Task: estimate the DFT (r2SCAN) result for Mg2PdZn (space group P4/mmm).
Answer: volume 16.5 Å³ per atom

Task: estimate the DFT (r2SCAN) result for TaFe4Ga (space group F-43m).
Answer: volume 12.9 Å³ per atom

Task: estimate the DFT (r2SCAN) result for Li4GdSbO6 (space group C2).
Answer: volume 11.0 Å³ per atom

Q: What does DFT (r2SCAN) give for K4PbO4 (space group P-1)?
A: The volume is 20.8 Å³ per atom.
When K4PbO4 (P-1) is measured, the volume is 20.79 Å³/atom (diffraction).

Q: What does DFT (r2SCAN) give for Ba3Pd4Ag2 (space group C2/m)?
A: The volume is 27.0 Å³ per atom.

Q: What does DFT (r2SCAN) give for Sc3Co2 (space group C2/m)?
A: The volume is 18.1 Å³ per atom.

Task: estimate the r2SCAN+rVV10 result for Ni5AlTe2 (space group I4/mmm).
Answer: volume 16.1 Å³ per atom

Q: What does r2SCAN+U give for KNaMnO2 (space group Cccm)?
A: The volume is 15.5 Å³ per atom.

Q: What does r2SCAN+U give for Mn3O2F4 (space group P-1)?
A: The volume is 11.7 Å³ per atom.

Task: estimate the DFT (r2SCAN) result for Au6GaSn (space group R-3).
Answer: volume 18.7 Å³ per atom

Task: estimate the DFT (r2SCAN) result for BiVO4 (space group C2).
Answer: volume 15.4 Å³ per atom
Measurements on BiVO4 (Pbcn) find a volume of 13.51 Å³/atom (diffraction).

Task: estimate the r2SCAN+rVV10 result for Zn4(C2O4)(PO4)2·2H2O (space group P21/c).
Answer: volume 9.9 Å³ per atom
Experimentally, it has a volume of 10.17 Å³/atom (293 K, diffraction).